Simulation summary

We ran DFT (r2SCAN) on orthorhombic VGdB4 (Cmmm, no. 65) and found that its shear modulus is 195 GPa and its elastic modulus is 446 GPa. We ran r2SCAN+rVV10 on tetragonal SnHgK2Se4 (I-42m, no. 121) and found that its shear modulus is 15 GPa and its elastic modulus is 38 GPa. When orthorhombic Ru3TaSi (Cmcm, no. 63) is calculated with DFT-PBE, the shear modulus is 55 GPa and the elastic modulus is 153 GPa. We ran DFT-PBE on orthorhombic Re2PrSi2 (Imma, no. 74) and found that its shear modulus is 92.4 GPa and its elastic modulus is 228 GPa. When hexagonal Au7P10I (P-62m, no. 189) is calculated with DFT (r2SCAN), the shear modulus is 40 GPa and the elastic modulus is 105 GPa. When orthorhombic AuRbSeS (Cmmm, no. 65) is calculated with r2SCAN+rVV10, the shear modulus is 15 GPa and the elastic modulus is 38 GPa. We ran DFT (r2SCAN) on trigonal YLi2NaP2 (P-3m1, no. 164) and found that its shear modulus is 47.7 GPa and its elastic modulus is 108 GPa. We ran DFT (r2SCAN) on CsCl-type CdY and found that its shear modulus is 31.3 GPa and its elastic modulus is 80 GPa. When orthorhombic CrMnLiO4 (Imma, no. 74) is calculated with r2SCAN+U, the shear modulus is 78 GPa and the elastic modulus is 197 GPa. We ran DFT-PBE on monoclinic ordered Cs0.5Li0.5F (C2/c, no. 15) and found that its shear modulus is 9 GPa and its elastic modulus is 24 GPa. When cubic CsSnBr3 (Pm-3m) is calculated with r2SCAN+rVV10, the shear modulus is 10.8 GPa and the elastic modulus is 28 GPa. We ran r2SCAN+rVV10 on rhombohedral AgNa5Sb2 (R-3m, no. 166) and found that its shear modulus is 8.7 GPa and its elastic modulus is 23.4 GPa. When hexagonal PtMg2Si (P6_3/mmc, no. 194) is calculated with DFT (r2SCAN), the shear modulus is 68 GPa and the elastic modulus is 169 GPa. When trigonal B6As3S (P-3m1, no. 164) is calculated with r2SCAN+rVV10, the shear modulus is 29.3 GPa and the elastic modulus is 73.4 GPa. When rhombohedral KTaP2O8 (R-3, no. 148) is calculated with DFT (r2SCAN), the shear modulus is 24 GPa and the elastic modulus is 50 GPa. When tetragonal Ni2ReTa2 (I4/mmm, no. 139) is calculated with DFT (r2SCAN), the shear modulus is 117 GPa and the elastic modulus is 305 GPa. We ran DFT-PBE on Ru4OsIr3 (Cmmm) and found that its shear modulus is 229 GPa and its elastic modulus is 559 GPa. We ran DFT (r2SCAN) on monoclinic CrNaGe2O6 (C2/c, no. 15) and found that its shear modulus is 56 GPa and its elastic modulus is 141 GPa. We ran DFT (r2SCAN) on LiGdSn (P-62m) and found that its shear modulus is 36 GPa and its elastic modulus is 89 GPa. We ran DFT (r2SCAN) on Pd5Ag3Sn2 (I4/m) and found that its shear modulus is 21 GPa and its elastic modulus is 61 GPa. We ran DFT (r2SCAN) on hexagonal Rh3Ni2Hf3B (P-62m, no. 189) and found that its shear modulus is 106.1 GPa and its elastic modulus is 273 GPa. We ran DFT (r2SCAN) on hexagonal Co3Zr2Si (P6_3/mmc, no. 194) and found that its shear modulus is 91 GPa and its elastic modulus is 237 GPa. When TiWB3 (Cmcm) is calculated with DFT-PBE, the shear modulus is 232.1 GPa and the elastic modulus is 551 GPa. We ran DFT-PBE on CaB2 (P6/mmm) and found that its shear modulus is 105 GPa and its elastic modulus is 245 GPa. We ran DFT (r2SCAN) on tetragonal AlCsGeSi4 (P4_2/mmc, no. 131) and found that its shear modulus is 40 GPa and its elastic modulus is 98 GPa. We ran DFT (r2SCAN) on monoclinic SnScCu2Se4 (Pm, no. 6) (spin-paired calculation) and found that its shear modulus is 26 GPa and its elastic modulus is 69 GPa. When cubic Cd2NdLi (Fm-3m, no. 225) is calculated with DFT (r2SCAN), the shear modulus is 12.1 GPa and the elastic modulus is 33.3 GPa. We ran DFT (r2SCAN) on epsilon-NbN (P6_3/mmc, no. 194) and found that its shear modulus is 221 GPa and its elastic modulus is 543 GPa. In the lab, NbN (hexagonal epsilon-NbN, P63/mmc) shows a shear modulus of 200.5 GPa (ceramic, 300 K, ultrasonic interferometry). In the lab, NbN (ε, hexagonal, P63/mmc) shows a Young's modulus of 483.4 GPa. We ran DFT-PBE on MgAg2Sn (Pmmn) and found that its shear modulus is 23 GPa and its elastic modulus is 61 GPa. When YNi2Sn2 (P21/m) is calculated with DFT-PBE, the shear modulus is 23.6 GPa and the elastic modulus is 65 GPa. When monoclinic Mo5Ti5Ge2B4 (Cm, no. 8) is calculated with DFT (r2SCAN), the shear modulus is 152 GPa and the elastic modulus is 369 GPa. When CsAg2As (P4/nmm) is calculated with DFT (r2SCAN), the shear modulus is 10 GPa and the elastic modulus is 25 GPa.